Formula & Space group & Case & Theory & Remark & Result & experiment \\
\hline
CoFe₂V & P4/mmm & - & PBEsol & doubtful & volume 11.1 Å³ per atom & - \\
In4AlP3Sb2 & R3m & (010) surface, 6.4 Å film & PBEsol & - & surface energy 0.60 J/m² & - \\
Cu₂OTi₄ & F4̄3m & Li atom occupying a Cu lattice site (6-fold site), 1 in 8 & PW91 & - & density of states within about 0.4 eV of the Fermi level 1.018 states/eV per atom & - \\
MoTe₄W & C2/m & ultrathin sheet, 1 layer & PBE+D3(BJ) & - & ionization energy 4.74 eV & - \\
corundum-type Ga₂O₃ & - & neutral Li interstitial, 40-atom cell, Ga-rich & LDA & - & formation energy 0.77 eV & - \\
GaP(110) surface & - & 11.6 Å film & HSE06@PBE & - & ionization energy 5.75 eV & ionisation energy = 6.01 eV ((110) face) \\
Zr2SnPbH6 & Amm2 & - & PET-MAD-S 1.6 (machine-learned potential) & doubtful: the cell and its end members may not have kept one structure & energy of mixing from ZrSnH3 and ZrPbH3 in the Cmcm structure 6.091 meV/atom & - \\
β-Sn3N4 & P63/m & (0001) surface, 6.9 Å film & HSE06 & - & calculated band gap 0.94 eV & bulk Sn3N4 (Fd-3m): band gap = 1.6 eV (powder, soft X-ray absorption and emission spectroscopy) \\
Br₄F₂Mg₃ & I4/mmm & I atom occupying a Br lattice site, 1 in 16 & PBEsol & - & calculated widest gap near the Fermi level 3.043 eV; calculated gap between filled and empty levels 3.043 eV & - \\
Al₆InN₁₂Sc₂Y₃ & P31m & - & AM05 & - & electron effective mass 0.28 electron masses & - \\
ZnSiN2 & P3m1 & neutral Zn vacancy, 36-atom cell & PBE+D3(BJ) & doubtful & net spin moment of the cell 0.222 μB; largest spin moment on one atom 0.078 μB & - \\
AlAs₂Ga(112̄0) surface & P3m1 & 16.0 Å film & PBEsol & - & electron affinity 4.06 eV & - \\
HfSi₂Ti(010) surface & Pmc2₁ & 15.4 Å film & PBE & - & surface energy 2.36 J/m² & - \\
AgPtRu₂ & P3m1 & Au atom occupying a Ru lattice site (site 5 of 6), 16.7% Au & r2SCAN & - & density of states within about 0.4 eV of the Fermi level 0.668 states/eV per atom & - \\
SeTeW & P6₃mc & As atom occupying a Se lattice site, 1 in 8 & r²SCAN+rVV10 & - & calculated widest gap near the Fermi level 0.542 eV; calculated gap between filled and empty levels 0.000 eV & - \\
Mg2BeCd2Te5 & R3m & - & PBE & - & elastic constant C13 25.26 GPa; elastic constant C33 71.48 GPa; elastic constant C44 12.28 GPa; Poisson's ratio (Hill average) 0.334; longitudinal speed of sound in a polycrystal 3.457 km/s; transverse speed of sound in a polycrystal 1.728 km/s & - \\
AlAsGaSb & Pmm2 & Sn atom occupying a Ga lattice site, 1 in 8 & r2SCAN & - & substitution energy 1.18 eV & - \\
SnGeSi6O16 & Fmmm & - & PBE+D3(BJ) & doubtful: it includes the strain energy of another functional's geometry & formation energy -2.38 eV per atom & - \\
CuSb₃Zr₂ & P4̄m2 & neutral Zr vacancy, 24-atom cell, from the pure elements & SevenNet-l3i5 (machine-learned potential) & - & formation energy 2.24 eV & - \\
Ta₃W₄ & R3 & - & r2SCAN & - & lattice constant a 11.99 Å; lattice constant c 2.805 Å & - \\
O3-type NaCrS2 & R-3m & (11-20) surface, 5.3 Å film & PBEsol & - & magnetic moment 0.50 μB per atom & - \\
N₂TiZr & R3̄m & neutral Ti vacancy, 28-atom cell & PBEsol & - & density of states within about 0.4 eV of the Fermi level 0.282 states/eV per atom & - \\
CdS & I4̄m2 & neutral S self-interstitial, under -0.5% of biaxial strain in the (001) plane, 32-atom cell, S-rich & SevenNet-0 (machine-learned potential) & - & formation energy 1.21 eV & - \\
β-Sb₂Te₃ & - & Cd atom occupying a Sb lattice site (site 2 of 2), 1 in 12 & r²SCAN+D3(BJ) & doubtful: it includes the strain energy of another functional's geometry & substitution energy -0.69 eV & - \\
NiAs-type CrTe(101̄0) surface & - & 3.5 Å film & PBE & - & work function 4.52 eV & - \\
FeSe & - & As atom occupying a Se lattice site in a sheet, 12.5% As & r2SCAN & doubtful & density of states within about 0.4 eV of the Fermi level 0.790 states/eV per atom & - \\
MnZn & Pm-3m & (110) surface, 10.4 Å film & PBE & - & work function 4.65 eV & - \\
Al₄LaO₁₂Y₃ & Im3̄m & - & PBE & - & density 5.606 g/cm³; mean distance to the nearest neighbour 2.022 Å; lattice constant a 7.477 Å; mean distance from La to its 12 nearest neighbours 2.669 Å; mean distance from Y to its 12 nearest neighbours 2.635 Å & - \\
GaVC2 & P3m1 & Ge substituting for Ga (4-fold site), 1 in 8 & PW91 & doubtful: it includes the strain energy of another functional's geometry & substitution energy -0.45 eV & - \\
Fe₃Ni₂(001) surface & C2/m & 16.5 Å film & PBE & - & surface energy 2.29 J/m² & - \\
BaO₁₂Sr₃Zr₄ & Im3̄m & - & SevenNet-0+D3(BJ) (machine-learned potential) & - & volume 14.7 Å³ per atom & - \\
MnPtSb(110) surface & F4̄3m & 6.5 Å film & PBEsol & - & surface energy 1.23 J/m² & - \\